Pb3C2Ge [P3m1], (11-20) surface, 6.0 Å film; PBE+D3; ionization potential 3.58 eV
SrPbF4 [R-3m], (11-20) surface, 6.3 Å film; GGA-PBE; ionization potential 5.95 eV
In2O3 [C2/m, #12], (100) face, 17.4 Å film; GGA-PBEsol; ionization potential 6.43 eV [experimental value: In2O3 (Ia-3): ionisation energy = 8.15 eV]
ordered Ga0.5Al0.5N [R-3m, #166], (11-20) face, 7.3 Å film; rSCAN; ionization potential 4.83 eV
ordered AlSe0.5S0.5 [R3m, #160], isolated sheet, 2 layers; LDA (remark: doubtful); ionization potential 5.96 eV
Cu2AlGaO4 [P-3m1], (11-20) surface, 7.4 Å film; GGA-PBE; ionization potential 4.73 eV
FePtSi2 [P21, #4], (001) face, 4.7 Å film; GGA-PBEsol (remark: doubtful); ionization potential 5.09 eV
ordered Hf0.5Zr0.5O2 [P21, #4], (001) face, 10.5 Å film; GGA-PBEsol; ionization potential 3.81 eV
ordered W0.5Mo0.5Se2 [Pmmn, #59], isolated sheet, 1 layer; LDA; ionization potential 5.46 eV
SnO2 [P3221, #154], (0001) face, 8.5 Å film; HSE06@PBE; ionization potential 8.91 eV [experimental value: SnO2 (P42/mnm): ionisation energy = 7.9 eV]
zinc-blende GaP [F-43m], (110) surface, 7.7 Å film; RPBE; ionization potential 5.37 eV [experimental value: ionisation energy = 6.01 eV ((110) face)]
ordered Ba0.5Sr0.5O [P4/mmm, #123], (110) face, 10.7 Å film; PBE0@PBE; ionization potential 4.62 eV
SC16 AlAs, (001) face, 10.4 Å film; LDA; ionization potential 5.61 eV [experimental value: AlAs (F-43m): ionisation energy = 6 eV]
ZnTe, (10-10)-oriented film, about 11 Å thick, with O for the outermost Te; GGA-PBE; ionization potential 5.00 eV
GeSb2Se2Te2 [R3m, #160], isolated sheet, 1 layer; WC (remark: doubtful); ionization potential 5.88 eV
orthorhombic AgInS2, (110) face, 10.6 Å film; LDA; ionization potential 5.94 eV
Ga3P2As [Imm2, #44], (010) face, 5.8 Å film; HSE06@PBE; ionization potential 5.49 eV
InSbTe2Se, isolated sheet; r²SCAN (remark: doubtful); ionization potential 4.92 eV
Si4H, sheet, with Cl for the outermost H; GGA-PBE; ionization potential 5.71 eV
ordered Cd0.5Hg0.5S [P3m1, #156], (11-20) face, 4.2 Å film; GGA-PBE; ionization potential 5.94 eV
ordered ScSbS1.5Te1.5, isolated sheet; GGA-PBEsol (remark: doubtful); ionization potential 5.64 eV
ordered Mg0.25Cd0.25Zn0.5S [P3m1, #156], (11-20) face, 5.9 Å film; r²SCAN; ionization potential 6.33 eV
wurtzite InN [P63mc], (10-10) surface, 15.5 Å film; GGA-PBE; ionization potential 5.14 eV
ordered Sn0.5Ge0.5S0.5Te0.5 [R3m, #160], (11-20) face, 8.3 Å film; GGA-PBE; ionization potential 4.65 eV